Calculated properties

| crystal | space group | theory | bulk modulus K [GPa] | experimental value |
|---|---|---|---|---|
| Ti₄N₃ | Cmmm | DFT-r2SCAN | 240 | - |
| ordered Sr₀.₅Ca₀.₅O | I4₁/amd | DFT-r2SCAN | 104 | - |
| V₅Ga₂C₃ | R-3m | DFT-PBEsol | 207 | - |
| Sc₁₇HfB₃₆ | R-3m | DFT-r2SCAN | 200 | - |
| Sc₅TeSe₅ | C2/m | DFT-r2SCAN | 69 | - |
| Zr2CoCuSn2 | P3m1 | DFT-r2SCAN | 115 | - |
| Y₅AgTe₄ | I4/m | r²SCAN+rVV10 | 64 | - |
| B2 YIn | Pm-3m | DFT-r2SCAN | 61 | - |
| MgZnSn₂O₆ | R3 | DFT-r2SCAN | 186 | - |
| CuTlAs | P4/nmm | r²SCAN+rVV10 | 41 | - |
| Y₂NiBi₄ | P-4m2 | r²SCAN+rVV10 | 69 | - |
| Hf₂Sn | Pnma | DFT-r2SCAN | 121 | - |
| B1 zinc(II) oxide | - | r²SCAN+rVV10 | 199 | bulk modulus 202.5 GPa (powder, 300 K, high-pressure X-ray diffraction) |
| Na2W2O7 | Cmc21 | r²SCAN+rVV10 | 92 | - |
| zircon-type cerium(IV) silicate | - | DFT-r2SCAN | 168 | bulk modulus 171 GPa (zircon, powder, 300 K, high-pressure synchrotron XRD) |
| K2Si | R-3m | r²SCAN+rVV10 | 13 | - |
| Bi₄InTe₇ | P-3m1 | DFT-PBEsol | 37 | - |
| CuAs | P6₃/mmc | DFT-r2SCAN | 114 | - |
| double perovskite La₂NiPtO₆ | - | DFT-r2SCAN | 169 | - |
| In₄Se₃ (tetraindium triselenide) | Pnnm | r²SCAN+rVV10 | 34 | - |
| KTbSe₄ | P4/nbm | r²SCAN+rVV10 | 41 | - |
| NaPrO₂ | I4₁/amd | DFT-r2SCAN | 90 | - |
| LiAgCl₄ | C2/c | r²SCAN+D4 | 16 | - |
| ScHf₃S₆ | C2/m | DFT-PBEsol | 77 | - |